Simulation summary

At the DFT-PBEsol level, Na9Sb2P (Immm) shows a K0 of 23 GPa. According to DFT-PBE, the neutral point defect V_Zn in Zn2Mg5O7 (P-1) (28-atom cell) has a net μ_spin per cell of 2 Bohr magnetons and a maximum local spin moment of 0.263 Bohr magnetons. At the MACE-MPA-0 (machine-learned potential) level, the neutral point defect V_Si (8-fold site) in C49-titanium disilicide (30-atom cell, Ti-rich) shows an energy of formation of 1.00 eV. According to DFT-PBEsol, Al3InAs3Sb (Cm) has a crystallographic density Dx of 4.403 g/cm^3, a ⟨dNN⟩ of 2.500 Å, an a of 13.81 Å, a lattice parameter b of 4.170 Å, a unit-cell parameter c of 7.205 Å and a conventional-cell β of 99.82 degrees. According to SCAN, PrMg3 (Fm-3m) (remark: not the ground state) has a volume per atom of 25.7 Å³ per atom. As measured, PrMg3 (Fm-3m) has a volume of 25.48 Å³/atom (diffraction). According to DFT (LDA), the (100) surface of InGa2Al3Sb6 (C2) (6.7 Å film) has a computed Eg (direct) of 0.403 eV. At the DFT-r2SCAN level, the (010) surface of CoNiSi2 (Pmc21) (5.7 Å film) shows an electron work function of 4.31 eV. According to DFT-r2SCAN, ThGeTe (I4/mmm) has an a of 4.230 Å and a unit-cell parameter c of 18.42 Å. According to SevenNet-l3i5+D3(BJ) (machine-learned potential), the neutral point defect V_Se in a sheet of HfSSe (36-atom cell, from the pure elements) has an energy of formation of 2.22 eV. According to r2SCAN+D4, the AlGa3N4(010) surface (C2/m) (7.5 Å film) has an electron affinity (EA) of 4.73 eV. At the DFT-PBEsol level, a (100) film of zirconium(IV) oxide (about 9 Å thick) shows an a of 3.587 Å, a lattice parameter b of 5.176 Å, a ⟨dNN⟩ of 2.056 Å and an out-of-plane distance between the outermost atoms of 7.307 Å. At the DFT-PBE level, a sheet of NbHfS4 shows an electron work function of 6.05 eV. At the PBE+D3(BJ) level, the neutral point defect V_Te (site 2 of 2) in Mo4S3Se3Te2 (Pm) (24-atom cell) shows a computed ε(lowest unoccupied) − ε(highest occupied) of 0.000 eV. At the DFT-PBE level, rhombohedral lithium metaniobate (R3c) shows a Voigt–Reuss–Hill shear modulus of 56.79 GPa, an E_VRH of 144.2 GPa, a single-crystal elastic constant C11 of 185.1 GPa, a single-crystal elastic constant C12 of 58.05 GPa, a single-crystal elastic constant C13 of 60.19 GPa and a single-crystal elastic constant C33 of 216.1 GPa. As measured, it has a shear modulus of 68 GPa, a Young's modulus of 170 GPa, a C11 of 203 GPa (single crystal, constant field), a C12 of 53 GPa (single crystal, constant field), a C13 of 75 GPa (single crystal, constant field) and a C33 of 241.3 GPa (single crystal, congruent composition). At the HSE06@PBE level, a neutral O vacancy in alpha-quartz GeO2 (P3121) (27-atom cell) shows a computed largest spacing between adjacent energy levels near the Fermi level of 4.154 eV and a computed ε(lowest unoccupied) − ε(highest occupied) of 4.154 eV. In experiments on undoped GeO2 (hexagonal, quartz type, P3121), the band gap is 6.6 eV. According to SevenNet-0 (machine-learned potential), the L10 iron platinum(110) surface (P4/mmm) (3.8 Å film) has a surface formation energy of 1.50 J/m². At the SevenNet-l3i5 (machine-learned potential) level, the neutral point defect Hf_Si (site 1 of 2) in ZrHfSi2O8 (I-4) (24-atom cell, from the pure elements) shows an energy of formation of -1.30 eV. According to revPBE+D3, the (11-20) surface of Ga2InAsSb2 (P3m1) (8.6 Å film) (remark: doubtful: it includes the strain energy of another functional's geometry) has a surface formation energy of 0.56 J/m². At the LAK level, NiMgH2 (P4/mmm) (under +1% of biaxial strain in the (001) plane (on the ordered crystal's own axes)) shows a DOS near EF (about ±0.4 eV) of 0.176 states/eV per atom. At the DFT-r2SCAN level, the neutral point defect Kr_i in rhombohedral ferric fluoride (R-3c) (32-atom cell) (remark: not the ground state) shows a computed largest spacing between adjacent energy levels near the Fermi level of 1.337 eV. At the DFT-r2SCAN level, a neutral P vacancy (site 4 of 5) in Ga2Al3P5 (Cm) (30-atom cell) shows a net μ_spin per cell of 0.998 Bohr magnetons and a maximum local spin moment of 0.218 Bohr magnetons. According to MACE-MPA-0+D3(BJ) (machine-learned potential), ZnSn3O4 (Amm2) has a Voigt–Reuss–Hill shear modulus of 16.13 GPa, an E_VRH of 42.56 GPa and a ν_VRH of 0.319. At the DFT-PBEsol level, the neutral point defect V_Na (3-fold site) in Na6PBi (P-6m2) (24-atom cell) (remark: doubtful: the moment doesn't fit the electron count, so bands are partly filled on this k-mesh) shows a net μ_spin per cell of 0.565 Bohr magnetons and a maximum local spin moment of 0.076 Bohr magnetons. At the MS2 level, PdPtSi (I-4m2) shows a DOS near EF (about ±0.4 eV) of 0.396 states/eV per atom.